Calculated properties

| compound | symmetry | case | functional | remark | result | lab value |
|---|---|---|---|---|---|---|
| GaS | - | sheet, two layers, turned 180°, S over Ga | r2SCAN+D3(BJ) | - | electron affinity 3.87 eV | - |
| ordered Zn0.25Cd0.25Hg0.5S | Pm | m/n superlattice, m = 2, n = 2 | PBE0@PBE | - | calculated energy band gap 2.03 eV | - |
| ordered Al0.5Ga0.5P | P-4m2 | m/n superlattice, m = 1, n = 1 | MACE-MPA-0+D3(BJ) (machine-learned potential) | - | bulk modulus B0 93 GPa | - |
| LiAlPBr | P63mc | - | DFT (PBEsol) | - | ΔEf -0.21 eV atom⁻¹ | - |
| ordered W0.5Mo0.5SeS | P-6m2 | m/n superlattice, m = 2, n = 2 | GFN1-xTB (tight binding) | - | volume per atom 18.2 Å³ per atom | - |
| ZrVSiGe | Pmm2 | - | DFT-LDA | - | ΔEf -0.38 eV atom⁻¹ | - |
| ordered BeI0.25Br1.5Cl0.25 | Pm | m/n superlattice, m = 1, n = 1 | PET-OMat-S+D3(BJ) (machine-learned potential) | - | GH 6.34 GPa; Young's modulus E in the Hill approximation 15.82 GPa; Poisson's ratio (Voigt–Reuss–Hill average) 0.247 | - |
| ordered CoNiGe0.5Si1.5 | Pm | - | DFT (PBEsol) | - | mean separation ⟨d⟩ between nickel and its 10 closest neighbors 2.502 Å | - |
| ordered MoS0.5Se1.25Te0.25 | P3m1 | - | MS2 | doubtful: it includes the strain energy of another functional's geometry | ΔEf -0.66 eV atom⁻¹ | - |
| Heusler LiAg2Sn | - | - | DFT (PBEsol) | - | volume per atom 17.5 Å³ per atom | volume 17.90 Å³/atom (293 K, diffraction) |
| SnGe3S2TeSe | Pm | 1 + 1 superlattice | rev-vdW-DF2 | - | harmonic average of the effective mass of holes over crystal directions 0.565 m0 | - |
| CsVI3 | P63/mmc | - | DFT (r2SCAN) | - | volume per atom 40.6 Å³ per atom | volume 38.72 Å³/atom (diffraction) |
| In6As4SbP | P3m1 | 1 + 1 superlattice | PET-OMAD-S (machine-learned potential) | - | GH 23.78 GPa; Young's modulus E in the Hill approximation 61.96 GPa; stiffness matrix element C11 88.39 GPa; stiffness matrix element C12 36.51 GPa; stiffness matrix element C13 31.16 GPa; stiffness matrix element C33 96.89 GPa | - |
| ordered ZnSe0.5S0.5 | Pmn21 | - | optB88-vdW | - | harmonic average of the effective mass of holes over crystal directions 0.328 m0 | - |
| MgI2 | - | ultrathin sheet, parallel bilayer, I-on-Mg stacking | PBE+D3(BJ) | - | VBM depth below vacuum 6.32 eV | - |
| Ti2SSe2Te | Pm | - | r2SCAN+D3(BJ) | - | crystallographic density Dx 4.976 g/cm^3; average nearest-neighbor distance ⟨dNN⟩ 2.543 Å; a 6.070 Å; length of lattice vector b 3.498 Å; unit-cell parameter c 12.99 Å; β (conventional cell) 90.02 ° | - |
| Mg6SSe5 | Cm | - | HSE06@PBE | - | calculated energy band gap 3.63 eV | - |
| MgO | F-43m | - | DFT (PBEsol) | - | crystallographic density Dx 2.786 g/cm^3; average nearest-neighbor distance ⟨dNN⟩ 1.983 Å; a 4.580 Å; mean separation ⟨d⟩ between magnesium and its 4 closest neighbors 1.983 Å | MgO (Fm-3m): density 3.57 g/cm³ (323 to 373 K) |
| ordered Hf0.5Zr0.5 | P-6m2 | m/n superlattice, m = 1, n = 1 | PET-OMAD-S (machine-learned potential) | - | volume per atom 22.1 Å³ per atom | - |
| WSeTe | - | ultrathin sheet | rSCAN | doubtful | electron affinity 3.94 eV | - |
| Ga2AlAs3 | P3m1 | - | revPBE | - | calculated energy band gap 0.80 eV | - |
| ZrWC | P3m1 | - | DFT (PBE) | - | electronic density of states near the Fermi level (within about 0.4 eV) 0.566 states/eV per atom | - |
| PtS2 | - | ultrathin sheet, double layer, interlayer rotation 180°, S–S eclipsed across the interface | DFT (PBE) | - | electron affinity 4.67 eV | - |
| ordered InI0.5Br0.5 | Amm2 | m/n superlattice, m = 1, n = 1 | PET-OMat-S+D3(BJ) (machine-learned potential) | - | ΔEf -0.78 eV atom⁻¹ | - |
| RhNiCu | P3m1 | - | PET-OMat-S (machine-learned potential) | - | stiffness matrix element C44 70.70 GPa; largest normal-mode wavenumber at the simulation cell's Brillouin-zone center 253.4 cm^-1; Poisson's ratio (Voigt–Reuss–Hill average) 0.302; speed of sound (longitudinal, polycrystalline) 5.416 km/s; speed of sound (shear waves, polycrystal) 2.886 km/s; Debye temperature from elastic constants 413.9 K | - |
| SnSb2Te4 | - | ultrathin sheet, parallel bilayer, Te-on-Sb stacking | rVV10 | - | a 4.407 Å; average nearest-neighbor distance ⟨dNN⟩ 3.114 Å; geometric thickness (center to center of the outermost atoms) 25.67 Å; centre-to-centre interlayer spacing 14.38 Å | - |
| ordered YAuSn0.5Ge0.5 | P3m1 | m/n superlattice, m = 1, n = 1 | DFT (r2SCAN) | - | crystallographic density Dx 9.501 g/cm^3; average nearest-neighbor distance ⟨dNN⟩ 2.813 Å; a 4.562 Å; unit-cell parameter c 7.398 Å; mean separation ⟨d⟩ between germanium and its 10 closest neighbors 3.021 Å; mean separation ⟨d⟩ between tin and its 10 closest neighbors 3.085 Å | - |
| CdMgAsI | R3m | - | DFT (PBEsol) | - | volume per atom 32.2 Å³ per atom | - |
| CdCl2 | - | ultrathin sheet | HSE03 | - | electron affinity 3.64 eV | - |
| CdMgO2 | P-4m2 | - | BLYP | - | harmonic average of the effective mass of holes over crystal directions 0.710 m0 | - |
| Hf2Zr2H7O | Cmm2 | m/n superlattice, m = 1, n = 1 | SevenNet-l3i5 (machine-learned potential) | - | ΔEf -0.75 eV atom⁻¹ | - |
| SnBiSbS4 | - | sheet, two layers, parallel, S over S | rev-vdW-DF2 | - | calculated energy band gap 0.65 eV | - |